r2SCAN+U run on Rb2PuTa3O12 (R-3m, rhombohedral) finished: V/N = 16 Å³ per atom
r²SCAN run on MgCuAu2 (Fm-3m, cubic) finished: ⟨q_Bader⟩(Mg) = 1.64 e, ⟨q_Bader⟩(Cu) = 0.25 e, ⟨q_Bader⟩(Au) = -0.95 e
r2SCAN+rVV10 run on La6BiAs3Te2 (C2/m, monoclinic) finished: principal EFG component Vzz at the Bi site = 3.95 ×10²¹ V/m², asymmetry parameter η of the Bi EFG tensor = 0.37, Bi NQCC (absolute value) = 40.4 MHz, maximum bismuth nuclear quadrupole resonance (NQR) frequency = 6.65 MHz, principal EFG component Vzz at the Te site = -1.41 ×10²¹ V/m², asymmetry parameter η of the Te EFG tensor = 0.79
r²SCAN run on Ca8Pt2Sn (C2/m, monoclinic) finished: ε″ (interband, 3 eV) = 5.9, ε″ (interband, 5 eV) = 4.7
r2SCAN+rVV10 run on AgGaTe2 (P-4m2) finished: Pugh's ratio B/G = 3.03, vl = 3.44 km/s, transverse acoustic velocity = 1.65 km/s, Debye sound velocity vD = 1.85 km/s, θ_Debye = 177 K, minimal lattice thermal conductivity (k_min) = 0.39 W/m-K; vs observed: AgGaTe2 (I-42d): longitudinal speed of sound = 2.99 km/s; AgGaTe2 (chalcopyrite, I-42d): Debye temperature = 212 K
r2SCAN+SOC run on KPtPaSe3 (Cmcm) finished: r2SCAN Eg w/ SOC = 0.35 eV
r²SCAN run on Zr3MnIr2 (P4/mmm), 193Ir Mössbauer spectrum finished: Ir isomer shift relative to Ir metal = 1.65 mm/s
r²SCAN run on HfTi2GaC (P4/mmm, tetragonal) finished: formation energy per atom = -0.7 eV atom⁻¹